DFT results

PET-MAD-S 1.6 (machine-learned potential) gives double perovskite CaHe2ZrF6 a volume of 15.9 Å³ per atom.
GGA-PBEsol gives TiGeSi (Fdd2) a volume of 14.6 Å³ per atom.
r²SCAN+D3(BJ) predicts that Se2I (C2/m) has a volume of 31.5 Å³ per atom.
r²SCAN gives ordered Sr0.5Ca0.5SnTe2 (No. 10) a volume of 34.2 Å³ per atom.
GGA-PBEsol gives FeAgSb (No. 129) a volume of 17.7 Å³ per atom.
r²SCAN gives Zn2RuZr2 (No. 139) a volume of 17.4 Å³ per atom.
LDA gives CuBS2 (I-42d) (+1% biaxial strain in the (110) plane) a volume of 13.7 Å³ per atom.
GGA-PBEsol gives HgPb3S3Se (R3m) a volume of 24.8 Å³ per atom.
SCAN predicts that YRbS2 (No. 166) has a volume of 27.3 Å³ per atom. In the lab, YRbS2 (R-3m) shows a volume of 26.95 Å³/atom (302 K, diffraction).
SCAN+rVV10 predicts that Cu5Ag (No. 123) has a volume of 12.2 Å³ per atom.
mBEEF gives InTi3N (No. 47) a volume of 14.9 Å³ per atom.
rev-vdW-DF2 predicts that AgBa2 (No. 139) has a volume of 42.8 Å³ per atom.
LDA predicts that AlBNP (Pmm2) (+1.2% uniaxial strain along [001]) has a volume of 10.9 Å³ per atom.
MACE-MPA-0 (machine-learned potential) gives VNb3 (No. 63) a volume of 17.1 Å³ per atom.
r²SCAN gives ordered Rb0.5Na0.5Mg0.25Zn0.75As (No. 42) (at 3 GPa) a volume of 22.9 Å³ per atom.
rev-vdW-DF2 predicts that ordered HgSe0.5Te0.5 (No. 156) (+2.25% uniaxial strain along [1-100]) has a volume of 33.8 Å³ per atom.
GFN1-xTB (tight binding) gives GaN (P42/mnm) a volume of 13.6 Å³ per atom. Experiment gives GaN (P63mc) a volume of 11.52 Å³/atom (diffraction).
r²SCAN predicts that TlCs4I3Cl2 (No. 1) has a volume of 50.4 Å³ per atom.
AM05 gives Cu2CdGeTe4 (I-42m) (-1.6% uniaxial strain along [001]) a volume of 28.1 Å³ per atom.
r²SCAN gives MoNiGe (Pnma) a volume of 13.4 Å³ per atom.
GGA-PBEsol predicts that NaIF (I4/mmm) has a volume of 23.6 Å³ per atom.
r²SCAN+rVV10 predicts that Pt9TiHf2 (No. 164) (-2.25% biaxial strain in the (0001) plane) has a volume of 15.1 Å³ per atom.
HISS predicts that Al2CuSc (No. 123) has a volume of 16.4 Å³ per atom.
r²SCAN gives SrCs2I3Cl (No. 71) a volume of 50.8 Å³ per atom.
MACE-MPA-0+D3(BJ) (machine-learned potential) gives Ti2PbBaO6 (No. 99) a volume of 12.8 Å³ per atom.
mBEEF gives SnPdPtMg (No. 47) a volume of 16.4 Å³ per atom.
HSE gives hexagonal yttrium disilicide (+3.6% uniaxial strain along [1-100]) a volume of 18.9 Å³ per atom. Measurements on unstrained YSi2 (P6/mmm) find a volume of 17.71 Å³/atom (diffraction).
r²SCAN+rVV10 gives magnesium telluride (No. 225) a volume of 26.0 Å³ per atom. In experiments on MgTe (P63mc), the volume is 32.42 Å³/atom (diffraction).
GGA-PBEsol predicts that AlY (No. 63) has a volume of 23.8 Å³ per atom.
GGA-PBEsol gives BiAlCdS (No. 160) a volume of 28.2 Å³ per atom.
rVV10 gives TaWV2S8 (Pmm2) (+1.6% biaxial strain in the (010) plane) a volume of 19.2 Å³ per atom.
LDA predicts that hexagonal iron monogermanide (No. 191) has a volume of 13.4 Å³ per atom. As measured, FeGe (P213) has a volume of 12.89 Å³/atom (diffraction).